Computed values

| formula | space group | case | method | remark | result | measured |
|---|---|---|---|---|---|---|
| Ga$_2$AgRh$_2$ | #127 | neutral rhodium-on-silver antisite defect, 30-atom supercell, referenced to the pure elements | MACE-MPA-0 (machine-learned potential) | - | defect formation energy 0.05 eV | - |
| AgH$_4$WNS$_4$ | #82 | - | DD-PBE0 | - | calculated largest E$_g$ near the Fermi energy 2.747 eV; calculated gap between the highest occupied and lowest unoccupied levels 2.747 eV | - |
| Ga2Al2TeSeS2 | Pm | - | rev-vdW-DF2 | - | energy relative to the composition-weighted average of GaAlTeS and GaAlSeS in their P3m1 forms 1.860 meV per atom | - |
| Mo$_2$V$_4$SrBaO$_{16}$ | #12 | - | GGA-PBEsol | - | ρ 3.984 g/cm³; avg. NN distance r$_{NN}$ 1.813 Å; unit cell dimension a 16.73 Å; lattice parameter b 5.538 Å; cell length c 9.597 Å; angle β between the conventional lattice vectors a and c 124.7 degrees | - |
| ZrTiTe3 | P21/m | - | PET-MAD-S 1.6 (machine-learned potential) | without LO-TO splitting | top zone-centre optical mode 257 cm^-1 | - |
| B20 nickel monosilicide | - | rhodium substituting for silicon, substitution level 1/16 | SCAN+rVV10 | - | density of states within about 0.4 eV of the Fermi energy 0.323 states/eV per atom | - |
| Mg6Sn5Bi | C2/m | Sb substituting for Sn (site 3 of 3), 1 in 10 | DFT-LDA | - | density of states within about 0.4 eV of the Fermi energy 0.435 states/eV per atom | - |
| V2W | P-3m1 | - | SevenNet-l3i5 (machine-learned potential) | without LO-TO splitting | top zone-centre optical mode 172 cm^-1 | - |
| V$_4$Co$_3$CaO$_{12}$ | #204 | - | r2SCAN meta-GGA | - | unit cell dimension a 7.313 Å | a = 7.343 Å |
| Au$_2$MgCaBa | #119 | neutral vacant gold site, 25-atom supercell, referenced to the pure elements | GGA-PBEsol | - | defect formation energy 1.60 eV | - |
| V2Mo2C3 | C2/m | (001) surface, 5.1 Å film | r2SCAN meta-GGA | - | avg. NN distance r$_{NN}$ 2.004 Å; film thickness t from the outermost nuclear positions 3.421 Å; shortest interatomic distance 1.954 Å | - |
| YSO | #64 | (110) surface plane, t$_{film}$ = 10.2 Å | r2SCAN meta-GGA | - | E$_{vac}$ − E$_{VBM}$ 4.37 eV | - |
| BaB$_6$ (barium hexaboride) | #221 | (311) surface plane, t$_{film}$ = 6.4 Å | r2SCAN meta-GGA | - | work function φ 3.33 eV | BaB6 (Pm-3m): work function = 3.45 eV (thermionic emission) |
| MnAlB | C2/m | (010) surface, 4.4 Å film | DFT-LDA | - | work function φ 4.60 eV | - |
| Rh8InGaAl6 | I4/mmm | - | PET-MAD-S 1.6 (machine-learned potential) | - | volume per atom 13.7 Å3/atom | - |
| GaZn$_2$Y$_3$ | #164 | neutral vacant gallium site, 36-atom supercell, referenced to the pure elements | GGA-PBEsol | - | defect formation energy 2.05 eV | - |
| AgRhTi$_4$ | #123 | - | SevenNet-0 (machine-learned potential) | without LO-TO splitting | top zone-centre optical mode 245 cm^-1 | - |
| Cu$_3$CaS$_3$ | #148 | lead substituting for calcium, substitution level 1/4 | r2SCAN+SOC | - | density of states within about 0.4 eV of the Fermi energy 0.600 states/eV per atom | - |
| AgAuK$_2$O$_4$ | #38 | neutral vacant oxygen site (site 1 of 2), simulation box of 32 atoms | HSE06 hybrid DFT | - | average outward relaxation of the first-neighbor shell around the defect -0.031 Å; maximum displacement of a host atom from its unrelaxed position 0.172 Å | - |
| Ag2SnSe2Te | Cmc21 | (010) surface, 3.8 Å film | HSE06 hybrid DFT | - | avg. NN distance r$_{NN}$ 2.545 Å; film thickness t from the outermost nuclear positions 2.076 Å; shortest interatomic distance 2.469 Å | - |
| Zn$_2$Ag$_8$Sc | #12 | (110) surface plane, t$_{film}$ = 4.0 Å | GGA-PBEsol | - | γ$_{surf}$ 1.29 J/m2 | - |
| ZnHgCd$_2$S$_4$ | #6 | copper substituting for mercury, substitution level 1/4 | HSE06 hybrid DFT | - | calculated largest E$_g$ near the Fermi energy 0.828 eV; calculated gap between the highest occupied and lowest unoccupied levels 0.828 eV; total spin moment per cell 1 μB; max. atomic spin moment m$_s$ 0.532 μB | - |
| Ru$_4$VGe$_3$ | #139 | (100) surface plane, t$_{film}$ = 8.4 Å | HSE06 hybrid DFT | doubtful | spin polarization near the Fermi level 1.20 % | - |
| CuIr$_3$ | #123 | - | GGA-PBEsol | - | compression modulus 309 GPa | - |